DFT results

rhombohedral RuNi (space group No. 166) by DFT (PBEsol) → product of resistivity and electron mean free path in the ab plane 4.142 10⁻¹⁶ Ω m², c-axis resistivity–mean free path product 6.499 10⁻¹⁶ Ω m²
rhombohedral Al3Ni2 (space group No. 166), ε_[0001] = -1%, uniaxial by DFT (PBE) → mean atomic volume 13.7 A^3/atom
orthorhombic Mg3FeF8 (space group No. 65), sheared by +3.6% between the [010] and [100] axes by DFT-LDA → net magnetization 0.33 μB/atom
trigonal CV2 (space group No. 164) by DFT (PBE) → mean atomic volume 10.9 A^3/atom; vs experiment: CV2 (Pbcn): volume = 10.99 Å³/atom (diffraction)
cubic Laves phase Au2Pb, (110) biaxial strain, ε = +3.6% by EAM (force field) → mean atomic volume 21.7 A^3/atom; vs experiment: unstrained Au2Pb (Fd-3m): volume = 20.75 Å³/atom (diffraction)
orthorhombic MgAl2O4 (space group No. 74) by PET-OMat-S (machine-learned potential) (remark: without LO-TO splitting) → ω_max(Γ) 738 cm⁻¹; vs experiment: MgAl2O4 (cubic spinel, Fd-3m): highest zone-centre phonon = 782 cm⁻¹ (single crystal, Raman spectroscopy)
Ag6GeCrS8 (space group Pm), -1% biaxial strain in the (010) plane by DFT (PBEsol) → longest center-to-vertex distance in the S coordination polyhedron 2.492 angstrom, perpendicular strain ε⊥ along the (010) normal 1.426 %
orthorhombic Sc2YN3 (space group No. 71) by optB88-vdW → mean atomic volume 12.6 A^3/atom
rhombohedral Pb2SeTe (space group No. 166) by SevenNet-0 (machine-learned potential) → formation energy per atom -0.51 eV atom⁻¹
monoclinic ZrNbSi4 (space group No. 12) by DFT (r2SCAN) → formation energy per atom -0.51 eV atom⁻¹
orthorhombic Ta3NbC4 (space group No. 65), (001) biaxial strain, ε = +1% by MACE-MPA-0 (machine-learned potential) → mean atomic volume 11.4 A^3/atom
cubic HfS2 (space group No. 205) by PBE+D3(BJ) → B0 114 GPa; vs experiment: HfS2 (P-3m1): bulk modulus = 31.9 GPa
tetragonal TiMo3Co8 (space group No. 115), (001) plane strained biaxially by +2%, remaining dimensions unchanged by DFT (PBEsol) → net magnetization 0.37 μB/atom
ZrTiTe4, 2D slab, both in-plane lattice constants changed by +2.4% by hybrid DFT (HSE06) → calculated band gap Eg 0.00 eV
orthorhombic SrCaHf2O6 (space group No. 25) by DFT (PBEsol) → mean atomic volume 13.7 A^3/atom
orthorhombic PtNiSi2 (space group No. 26), (100) biaxial strain, ε = +3% by PW91 → electronic density of states near the Fermi level (within about 0.2 eV) 0.296 states/eV per atom